Task: estimate the r2SCAN+SOC result for Cu4 Mg1 Sn1 in F-43m.
Answer: mean atomic volume 14 Å³/atom

Q: What does PET-MAD-S 1.6+D3(BJ) (machine-learned potential) give for Sn2GeSSe5 in P3m1?
A: The mean atomic volume is 24 Å³/atom.

Task: estimate the PET-OMAD-S (machine-learned potential) result for ordered GaAs0.8Sb0.2 in R3m (pressurized to 1.5 GPa).
Answer: mean atomic volume 23 Å³/atom

Task: estimate the SevenNet-0 (machine-learned potential) result for pyrite-type PtSb2 in Pa-3.
Answer: mean atomic volume 24 Å³/atom
As measured, it has a volume of 22.28 Å³/atom (diffraction).

Q: What does EAM (force field) give for Co2 Ni1 Ti1 in Cmmm?
A: The mean atomic volume is 12 Å³/atom.

Q: What does DFT (PBEsol) give for C4 Hf2 Ta1 V1 in Cmmm?
A: The mean atomic volume is 11 Å³/atom.

Q: What does DFT (PBEsol) give for BaV2PdO8 in P-3 (+1% biaxial strain in the (11-20) plane)?
A: The mean atomic volume is 14 Å³/atom.

Q: What does r2SCAN meta-GGA give for ordered MgSe0.75S0.25 in P63mc?
A: The mean atomic volume is 25 Å³/atom.